Computed values

## YPd2Si2 [I4/mmm], (100) surface, 6.1 Å film
HSE06 results
theoretical bandgap energy: 0.00 eV
experimental value: bulk YPd2Si2 (I4/mmm): band gap = 0 eV (a metal, no gap)

## Ca2Pd3Si [R-3m], substitutional Ge impurity at the Si site (Ge_Si), 1-in-4 replacement
PBEsol results
density of states within about 0.4 eV of the Fermi energy: 0.370 states/eV per atom

## Sr2MnTeO6 [I4/m], (100) surface plane, film thickness 5.6 Å
r2SCAN results
remark: not the ground state
CBM depth below vacuum: 4.00 eV

## Cd2Zn4S2Te3Se [Cm]
PET-MAD-S 1.6 (machine-learned potential) results
E_form: -0.72 eV per atom

## Cs2MgCl4 [I4/mmm]
HSE06 results
average volume per atom: 32.0 A^3/atom
experimental value: Cs2MgCl4 (Pnma): volume = 34.72 Å³/atom (diffraction)

## Ba2Sr6Au [Fm-3m]
HSE03 results
theoretical bandgap energy: 0.00 eV

## Ag3CuAl3 [I4mm], (110) surface plane, film thickness 4.2 Å
r2SCAN results
remark: doubtful
density of states within about 0.2 eV of the Fermi energy: 0.299 states/eV per atom

## α-BiFeO3, substitutional Mn impurity at the Bi site (Mn_Bi), 1-in-6 replacement
HSE06 results
theoretical maximum gap around the Fermi energy: 1.764 eV
theoretical electronic gap between occupied and empty levels: 0.000 eV
total spin magnetic moment of the cell: 4 μ_B
max. atomic spin moment m_s: 4.138 μ_B

## cubic V3Si, substitutional Cr impurity at the vanadium site (Cr_V), doped with 4.17% chromium
r2SCAN results
lattice constant a: 4.669 Å
volumetric strain based on volume per atom: -0.574 %

## InB2P2As [P3m1], (11-20) surface, 3.5 Å film
HISS results
remark: doubtful: this k-mesh is coarse for a metal
CBM depth below vacuum: 4.01 eV

## SnPtO4 [C2/m], two-dimensional structure, 1-layer slab
HSE06+D3 results
average nearest-neighbour interatomic distance: 2.027 Å
vertical height h between the lowest and highest atoms: 1.946 Å
lattice constant a: 3.141 Å
lattice constant b: 5.425 Å

## WSe6ICl6 [P-1], neutral Cl-on-Se antisite (site 3 of 3), 28-atom cell
rVV10 results
density of states within about 0.4 eV of the Fermi energy: 0.557 states/eV per atom